At the r2SCAN with the coupling to phonons level, tetragonal Al3ZnLa [I4mm] shows a Sommerfeld coefficient γ in r2SCAN, with any correction for spin-orbit coupling of 3.73 mJ/(mol K²).
According to r²SCAN, the (112) surface plane of tetragonal GaZr2 [I4/mcm] has a work function of 3.53 eV.
According to r²SCAN, Ac3Zn8 [Immm] has a formation energy of -0.32 eV per atom.
According to r²SCAN, rock-salt ZrN [Fm-3m] (spin-orbit: if heavy) has a resistivity at 300 K of a square wire 8 nm wide in r2SCAN, with any correction for spin-orbit coupling of 20.8 μΩ cm.
At the Boltzmann equation in the hybrid HSE06 level, CaMn4O8 [P-1] shows a share of the lattice thermal conductivity that is tunnelling between modes at 300 K by the Boltzmann equation in HSE06 of 4.81 % and a mean width of the phonons, as a share of their frequency, at 300 K by the Boltzmann equation in HSE06 of 1.65 %.
At the r²SCAN level, orthorhombic Pd3Nb2Se8 [Pbam] shows a lattice thermal conductivity in its best direction at 300 K by the Boltzmann equation in r2SCAN of 20.68 W/(m K).
According to G0W0 with spin-orbit coupling, tetragonal ZnNaAs [P4/nmm] has a calculated band gap of 1.29 eV.
At the r2SCAN, of the electrons alone, at long wavelengths level, orthorhombic KSi2N3 [Cmc21] shows a birefringence of 0.087 and a refractive index of 2.045.
At the r2SCAN+rVV10 level, the (10-1) surface plane of monoclinic Li3SbO4 [P2/c] shows a surface energy of 1.07 J/m².
At the HSE06, on the structure from r2SCAN+rVV10, of the electrons alone, at long wavelengths level, monoclinic Pd2BaS3 [P21/m] shows a birefringence in HSE06 of 0.638 and a refractive index in HSE06 of 2.752.
At the r2SCAN, for the best-conducting or the mean polarisation level, orthorhombic NdPr2Si4 [Immm] (remark: above a zero of ε1 at 0.97 eV that is too damped to count) shows an energy of the lowest plasmon for the best-conducting or the mean polarisation of 14.31 eV.
At the r²SCAN level, hexagonal LaHS [P63/mmc] shows a volume of 18.1 Å³ per atom.
According to r²SCAN, the (010) surface of Zr2Co3Ge4 [Cmce] has a surface energy of 1.66 J/m².
At the HSE level, orthorhombic Ag2SiS3 [Cmc21] shows a calculated band gap of 2.43 eV.
According to HSE, monoclinic Li2CO3 has a net magnetic moment of 0.00 μB per atom.
According to HSE, monoclinic BaO4 [C2/c] has a calculated band gap of 0.22 eV.
As measured, Nb2Cu3O8 (P-1) has a thermal conductivity of 6.1 W/(m K) (polycrystal, 95% dense, 295 K, xenon flash). At the HSE level, triclinic Nb2Cu3O8 [P-1] (remark: without scattering by spins) shows a lattice thermal conductivity along a at 300 K by the Boltzmann equation in HSE06 of 7.97 W/(m K), a lattice thermal conductivity along b at 300 K by the Boltzmann equation in HSE06 of 7.66 W/(m K), a lattice thermal conductivity along c at 300 K by the Boltzmann equation in HSE06 of 4.83 W/(m K), a mean lattice thermal conductivity with one isotope of each element at 300 K by the Boltzmann equation in HSE06 of 6.62 W/(m K) and a lattice thermal conductivity in its best direction at 300 K by the Boltzmann equation in HSE06 of 8.96 W/(m K).
At the Boltzmann equation in r2SCAN+U level, orthorhombic MnLiCs2O4 [Cmc21] shows a share of the lattice thermal conductivity that is tunnelling between modes at 300 K by the Boltzmann equation in r2SCAN+U of 16.51 % and a mean width of the phonons, as a share of their frequency, in r2SCAN+U at 300 K of 4.3 %.
According to r²SCAN, tetragonal In3RuY4 [P4/mmm] has a volume of 24.7 Å³ per atom.
At the perturbation theory (r2SCAN) level, tetragonal ordered Mg0.5Hg0.5Te [I-42d] (temperature: 900, bands: hse06, carriers: electrons, doping: 19) shows an electronic permittivity, as AMSET was given it of 7.7.
At the r2SCAN+rVV10 level, orthorhombic Ti4Bi4SrO15 [Cmc21] shows a net magnetic moment of 0.00 μB per atom.
According to r²SCAN, orthorhombic ZnCd2O3 [Imm2] has a lattice thermal conductivity in its best direction at 300 K by the Boltzmann equation in r2SCAN of 12.30 W/(m K).
According to r²SCAN, Sr5Rh6O18 [Im-3] has a largest atomic moment of 0.60 μB, a magnetisation of 0.00 T, a size of the spin polarisation at Fermi level of 0.00 % and a lead of parallel spins over the best other order of -10 meV per magnetic atom.
According to HSE, trigonal RbPSe3 [P3121] has a complexity factor of the holes in HSE06 of 3.0, a hole mass in HSE06, in the lightest direction of 1.57 mₑ, a least vertical distance from the holes' band to the next, near its edge, in HSE06 of 0.01 eV, an assured complexity factor of the holes in HSE06 of 3.0 and an assured density-of-states mass of the holes in HSE06 of 4.89 mₑ.
According to r²SCAN, LaTc2Si2 [Imma] has a volume of 18.3 Å³ per atom.
At the r²SCAN level, monoclinic MoSn2O6 [P21/c] (temperature: 300) shows a share of the heat-carrying phonons' scattering that is by four-phonon collisions at 300 K by the Boltzmann equation in r2SCAN of 2.9 % and a free path beyond which half of the heat is carried at 300 K by the Boltzmann equation in r2SCAN of 60.1 nm.
According to Boltzmann equation in the hybrid HSE06, Zn2Te3O8 [C2/c] has a share of the lattice thermal conductivity that is tunnelling between modes at 300 K by the Boltzmann equation in HSE06 of 29.20 %, a ratio of the best direction's lattice thermal conductivity to the worst's at 300 K by the Boltzmann equation in HSE06 of 1.78, a lattice thermal conductivity in its worst direction at 300 K by the Boltzmann equation in HSE06 of 1.14 W/(m K), a mean width of the phonons, as a share of their frequency, at 300 K by the Boltzmann equation in HSE06 of 4.29 %, a mean lattice thermal conductivity at 300 K by the Boltzmann equation in HSE06 of 1.50 W/(m K) and a mean lattice thermal conductivity in HSE06 at 300 K in grains of 20 nm of 1.11 W/(m K).
At the r2SCAN+rVV10 level, the (114) surface plane of tetragonal Bi2CdSr [I4/mmm] shows a work function of 3.78 eV.
At the phonons alone in r2SCAN, at 300 K level, orthorhombic InZnSr3 [Cmcm] shows a mean free path of electrons at 300 K in r2SCAN, with any correction for spin-orbit coupling of 5.0 nm and a phonon-limited resistivity at 300 K of 70.62 μΩ cm.
According to r²SCAN, monoclinic Co3FeB4 [Pm] (remark: the magnetic order is undecided) has a largest atomic moment of 1.68 μB, a magnetisation of 0.20 T, a size of the spin polarisation at Fermi level of 52 % and a lead of parallel spins over the best other order of 0.0 meV per magnetic atom.
According to r²SCAN, orthorhombic Mo2Nb7 [Immm] has a volume of 17.4 Å³ per atom.
At the r²SCAN level, tetragonal Zn4MnHf5 [P4/mmm] shows a density of 11.63 g/cm³, an energy above competing phases of 19 meV/atom, a cohesive energy of 4.31 eV/atom and a states at Fermi level of 0.32 per eV per atom.